Computed values

tetragonal PaGeSe (I4/mmm) was studied in r2SCAN+rVV10, where its volume equals 21.8 Å³ per atom.
Within GGA-PBE, cubic Th3Sb (Pm-3m) is found to have a volume of 29.7 Å³ per atom.
Within r2SCAN+rVV10, NiS2 (C2/c) is found to have a volume of 15.2 Å³ per atom. In the lab, NiS2 (Pa-3) shows a volume of 15.24 Å³/atom (135 K, diffraction).
orthorhombic Ga3Ir (Cmcm) was studied in r²SCAN, where its volume equals 17.1 Å³ per atom.
gamma-cesium lead triiodide was studied in r2SCAN+rVV10, where its volume equals 46.7 Å³ per atom. In experiments on CsPbI3 (Pnma), the volume is 44.51 Å³/atom (295 K, diffraction).
Within r²SCAN, Ca2AlNbO6 (R-3) is found to have a volume of 11.1 Å³ per atom.
Within r2SCAN+rVV10, trigonal InBaGeH (P3m1) is found to have a volume of 24.1 Å³ per atom.
MgAlB4 (P6/mmm) was studied in r²SCAN, where its volume equals 8.9 Å³ per atom.